First-principles data

| crystal | space group | case | functional | cell volume per atom [Å^3/atom] | experiment |
|---|---|---|---|---|---|
| brookite titania | - | (001) biaxial strain, ε = +1% | DFT-PBEsol | 10.8 | unstrained TiO2 (Pbca): volume = 10.72 Å³/atom (diffraction) |
| Ni₂Co₂Si₇Ge | Fmm2 | - | DFT-r2SCAN | 12.9 | - |
| MgHgPtGd | F4̄3m | P = 1.5 GPa | DFT-PBE | 21.1 | - |
| 4H-zinc sulphide | - | (0001) biaxial strain, ε = -0.8% | DFT-PBE | 20.0 | unstrained ZnS (4-layer polytype, P63mc): volume = 19.81 Å³/atom (diffraction) |
| PtRu₃ | Pm3̄m | - | CHGNet 0.3.0 (machine-learned potential) | 14.4 | - |
| Na₃H₆VO₇ | R3 | - | MACE-MPA-0 (machine-learned potential) | 10.0 | - |
| CoNi3O4 | Cmmm | +2% uniaxial strain along [001] | DFT-PBE | 9.5 | - |
| Ruddlesden-Popper Mn₂Sr₃O₇ | - | - | revPBE | 12.8 | - |
| lithium nitride hydride (Li₄NH) | I4₁/a | (100) biaxial strain, ε = +2% | MACE-MPA-0 (machine-learned potential) | 9.9 | unstrained Li4NH (I41/a): volume = 9.79 Å³/atom (293 K, diffraction) |
| Sn4Ge3Si3 | Imm2 | -0.75% uniaxial strain along [001] | GFN1-xTB (tight binding) | 26.7 | - |
| monoclinic cobalt monogermanide | C2/m | - | DFT (LDA) | 12.5 | - |
| InGa₂SbBi₂ | P3m1 | - | r2SCAN+D3(BJ) | 32.7 | - |